Compound  Symmetry  Case  lab value  Functional  Result
Ba3Ti2SnO9  Cmmm  +2.4% uniaxial strain along [100]  -  r2SCAN  first-shell Ba bond distance (max.) 2.923 Å; mean strain normal to the load axis -0.517 %
ilmenite-type MnGeO3  R-3, #148  uniaxial [0001] strain of +1%  MnGeO3 (R-3): ordered moment 4.6 μB (for Mn, at 4.2 K, by neutron diffraction, on a powder)  PBEsol  maximum atom-resolved spin moment 4.279 μB; strain energy Es 0.570 meV atom⁻¹; uniaxial stress (tension positive) 1.939 GPa
TiSi  Cmmm, #65  (100) biaxial strain, ε = -1.2%  -  PBE  DOS near EF (about ±0.2 eV) 0.558 states/eV per atom; strain energy Es 2.532 meV atom⁻¹; direction-averaged in-plane stress σip (positive for tension) -2.300 GPa
NbCo6Ge6  P6/mmm, #191  -  -  RPBE  DOS near EF (about ±0.4 eV) 0.730 states/eV per atom
La2GaBO6  Fm-3m, #225  -  -  LDA  volume per atom 10.0 Å3/atom
TaSSe  P-6m2, #187  -  -  PBE+D3(BJ)  volume per atom 20.1 Å3/atom
CdZn2O3  Imm2, #44  (100) biaxial strain, ε = +0.75%  -  PBE  volume per atom 13.9 Å3/atom
ordered K0.5Li0.5BiO3  R3m, #160  lattice fixed to that of KLiNb2O6  -  PBE  DOS near EF (about ±0.2 eV) 1.059 states/eV per atom
BaSrTi2O6  Pm  -  BaSrTi2O6 (alloy, Pm-3m): band gap 3.46 eV (film, optical absorption edge)  PBEsol  computed band gap 2.01 eV
PtCoO2 delafossite  -  uniaxial [11-20] strain of -4.5%  -  r2SCAN  DOS near EF (about ±0.2 eV) 0.143 states/eV per atom; uniaxial stress (tension positive) -15.78 GPa
Ba2SrTi3O9  Cmmm  at 10 GPa  -  PW91  computed lowest direct bandgap 1.994 eV
Bi4SeTe5  -  sheet  -  PBE  electron effective mass 0.10 m_0